{"compound": "ScBiO3", "space_group": "Cc, #9", "system": "-1.5% (001) biaxial strain", "method": "PET-OMAD-S (machine-learned potential)", "E_strained − E_unstrained [meV/atom]": 2.838, "average in-plane normal stress (+ tensile, − compressive) [GPa]": -2.317}
{"compound": "InGaAl4N3P3", "space_group": "Cm, #8", "system": "+1.5% strain applied along the [100] axis", "method": "r²SCAN", "remark": "without LO-TO splitting", "highest Γ-point phonon frequency [1/cm]": 697}
{"compound": "W3TaSi8", "space_group": "P4/mmm, #123", "method": "PET-OMAD-S (machine-learned potential)", "enthalpy of formation [eV per atom]": -0.5}
{"compound": "MgAu3B", "space_group": "Amm2, #38", "method": "HISS", "calculated band gap Eg [eV]": 0.0}
{"compound": "Mg2STe", "space_group": "I-42d", "method": "PET-OMat-S (machine-learned potential)", "energy relative to the P3m1 phase [meV/atom]": -34.20}
{"compound": "BaCd2AgZn", "space_group": "Fmm2, #42", "method": "optB86b-vdW", "near-Fermi-level density of states (DOS, window half-width ≈ 0.4 eV) [states/eV per atom]": 0.609}
{"compound": "Al2S3", "space_group": "Pbcn, #60", "system": "at the lattice parameters of Ga2S3", "method": "PBEsol", "remark": "without LO-TO splitting", "highest Γ-point phonon frequency [1/cm]": 407}
{"compound": "NiCuAl2", "space_group": "Fm-3m, #225", "method": "HSE06", "remark": "without LO-TO splitting", "highest Γ-point phonon frequency [1/cm]": 312}
{"compound": "Sc2O", "space_group": "P-3m1, #164", "method": "PBEsol", "enthalpy of formation [eV per atom]": -2.0}
{"compound": "ordered Cd0.25Hg0.25Zn0.5Se", "space_group": "P-42m, #111", "system": "shear strain of +3% between the [110] and [001] directions", "method": "HSE06", "remark": "without LO-TO splitting", "highest Γ-point phonon frequency [1/cm]": 197}
{"compound": "Ca2AsN3", "space_group": "Cmc2_1, #36", "method": "PBEsol", "enthalpy of formation [eV per atom]": -0.7}
{"compound": "RbCdCl3", "space_group": "P6_3/mmc, #194", "system": "-1.5% (10-10) biaxial strain", "method": "ωB97X", "calculated band gap Eg [eV]": 9.7}
{"compound": "Ac2Lu2TeS5", "space_group": "Amm2", "method": "r²SCAN", "harmonic average of the effective mass of holes over crystal directions [m0]": 0.632, "mixing enthalpy with respect to Cmcm AcLuS3 and Cmcm AcLuTe3 [meV/atom]": 60.82}
{"compound": "delta-TaNO", "method": "PBEsol", "V/N [A^3/atom]": 13, "lab value": "TaNO (P21/c): volume = 10.66 Å³/atom (diffraction)"}
{"compound": "Cs2RbTlCl4", "space_group": "I4/mmm, #139", "method": "PET-OMat-S+D3(BJ) (machine-learned potential)", "V/N [A^3/atom]": 39}
{"compound": "PdNiAgIn2", "space_group": "P3m1, #156", "system": "at 8 GPa", "method": "PBEsol", "calculated band gap Eg [eV]": 0.0}